Q: What does r2SCAN meta-GGA give for FeCo₅ [C2/m]?
A: The Fe local moment is 2.89 μB.

Q: What does r2SCAN meta-GGA give for Rb₂YbNb₂O₇ [I4/mmm]?
A: The Yb local moment is 0.27 μB.

Q: What does r2SCAN+U+rVV10 give for C₁₂H₂₄Ca₂CoN₆O₂₄ [P-1]?
A: The Co local moment is 2.63 μB.

Task: estimate the r2SCAN meta-GGA result for Sc₃HfCo₈ [R3m].
Answer: Hf local moment -0.36 μB

Q: What does r2SCAN meta-GGA give for FeCo₃ [P2/m]?
A: The Fe local moment is 2.97 μB.

Q: What does r2SCAN meta-GGA give for Rb2NaEuF6 [I4/m]?
A: The Eu local moment is 5.86 μB.

Task: estimate the r2SCAN meta-GGA result for Ti₂Mn₅FeB₂ [P4/mbm].
Answer: Ti local moment -0.90 μB, Fe local moment 2.56 μB and B local moment -0.19 μB

Q: What does r2SCAN meta-GGA give for PdIrVS4 [Imma]?
A: The Pd local moment is -0.10 μB, the Ir local moment is 0.12 μB and the V local moment is 1.58 μB.

Q: What does r2SCAN+U give for Ce3NbO6Cl3 [P63/m]?
A: The Ce local moment is 0.65 μB.

Task: estimate the r2SCAN+rVV10 result for Cs₃Th₂PuSe₆ [C2/m].
Answer: Th local moment 0.12 μB and Pu local moment 5.26 μB

Q: What does r2SCAN meta-GGA give for SrPt₃Rh₄O₁₂ [Im-3]?
A: The Pt local moment is 0.20 μB, the Rh local moment is 0.03 μB and the O local moment is 0.06 μB.

Task: estimate the r2SCAN+rVV10 result for Ra2AgBr6 [P21/c].
Answer: Ag local moment 0.30 μB

Task: estimate the r2SCAN meta-GGA result for Zr₂Ni₃Ir₃ [Pmmm].
Answer: Zr local moment -0.07 μB

Task: estimate the r2SCAN+U result for YbUO₄ [R-3m].
Answer: Yb local moment 0.78 μB and U local moment -0.77 μB

Task: estimate the r2SCAN meta-GGA result for RuIrS4 [P21/c].
Answer: Ru local moment 0.04 μB and Ir local moment 0.04 μB

Task: estimate the r2SCAN meta-GGA result for MnPd₃ [P6₃/mmc].
Answer: Mn local moment 4.20 μB and Pd local moment 0.26 μB
As measured, MnPd3 (I4/mmm) has an ordered moment of 4 μB (powder, for Mn, neutron diffraction). As measured, MnPd3 (phase not stated) has an ordered moment of 0.2 μB (for Pd, neutron diffraction).

Q: What does r2SCAN meta-GGA give for CoRh₃ [P6₃/mmc]?
A: The Co local moment is 2.28 μB and the Rh local moment is 0.59 μB.

Task: estimate the r2SCAN meta-GGA result for Ce4PaO10 [I4/m].
Answer: Ce local moment 0.26 μB

Q: What does r2SCAN+U give for Tl₃Zn₂VF₉ [P-3m1]?
A: The V local moment is 2.30 μB.

Q: What does r2SCAN meta-GGA give for Ag₄BiF₁₀ [I4/m]?
A: The Ag local moment is 0.46 μB.

Q: What does r2SCAN+U+rVV10 give for CsTiSnBr6 [C2]?
A: The Ti local moment is 0.88 μB.

Q: What does r2SCAN+rVV10 give for Rb₃CeAc₂S₆ [C2/m]?
A: The Ce local moment is 1.00 μB.

Q: What does r2SCAN meta-GGA give for Sc₃TiAl₄ [P4/mmm]?
A: The Ti local moment is 0.74 μB.

Task: estimate the r2SCAN meta-GGA result for Ag₆RhF₁₂ [R-3].
Answer: Ag local moment 0.27 μB and Rh local moment 0.27 μB